Calculated properties

With DFT-HSE06, we obtain for Si4C3Ge (P63mc) (-1.5% uniaxial strain along [0001]) a computed smallest direct gap of 0.536 eV.
Calculations on AuCuSn2 (P-3m1) (+1.5% uniaxial strain along [1-100], other dimensions held) with revPBE+D3(BJ) yield a computed band gap of 0.0 eV.
With PBE+D3(BJ), we obtain for W3MoSe8 (Pmm2) (at 6 GPa) a hole mass (harmonic mean over directions) of 0.713 m_e.
Calculations on tin(II) fluoride (P41212) (+2% biaxial strain in the (110) plane) with CHGNet 0.3.0 (machine-learned potential) yield an energy relative to the unstrained cell of 1.374 meV/atom and a mean in-plane stress, positive in tension of 0.433 GPa.
With DFT-PBEsol, we obtain for a two-dimensional (2D) nanosheet of SnGe5Te3Se3 an electron effective mass of 0.11 m_e.
Calculations on Rh (Fm-3m) with DFT-PBEsol yield a bulk modulus of 297 GPa. Experiment gives Rh (Fm-3m) a bulk modulus of 269 GPa.
With DFT-PBE, we obtain for Pd5Hg (P3m1) (-1% biaxial strain in the (11-20) plane) a strain normal to the (11-20) plane of 1.554 %.
Calculations on AgBiNCl (R3m) with DFT-HSE06 yield a computed band gap of 1.4 eV.
Calculations on Ca2CuNiO6 (P4/mmm) with RPBE yield a density of states within about 0.2 eV of the Fermi level of 0.864 states/eV per atom, a spin polarisation near the Fermi level of -62.03 % and a largest spin moment on one atom of 0.369 μB.
Calculations on lithium cesium chromate (F-43m) (+3% biaxial strain in the (111) plane, other dimensions held) with PET-MAD-S 1.6 (machine-learned potential) (remark: without LO-TO splitting) yield a highest zone-center phonon of 904 cm-1.
Calculations on cubic perovskite calcium titanium oxide with PW91 yield a shear modulus (Hill average) of 111.4 GPa, a Young's modulus (Hill average) of 278.5 GPa, an elastic constant C11 of 349.5 GPa, an elastic constant C12 of 103.5 GPa and an elastic constant C44 of 104.3 GPa. Measurements on CaTiO3 (perovskite, Pnma) find a shear modulus of 104 GPa (isotropic aggregate).
Calculations on PbZnO2 (Pmma) (on the lattice of SnZnO2) with rVV10 (remark: doubtful) yield a hole mass (harmonic mean over directions) of 1.112 m_e.
Calculations on Ta3WSi8 (Immm) with DFT-r2SCAN yield a computed band gap of 0.0 eV.
Calculations on fcc elemental silver with DFT-r2SCAN yield a bulk modulus of 105 GPa. In experiments on Ag (Fm-3m), the bulk modulus is 101 GPa (fcc, 298 K).
Calculations on FeCoPtNi (Pmmm) with DFT (LDA) yield a magnetic moment of 1.3 μB/atom. Measurements on Fe0.25Co0.25Ni0.25Pt0.25 (alloy, Fm-3m) find a saturation moment per atom of 1.464 μB (magnetization isotherm at 50 K).
With DFT-PBE, we obtain for GaAl2P3 (Imm2) (on the lattice of GaAl2As3) a computed band gap of 1.6 eV.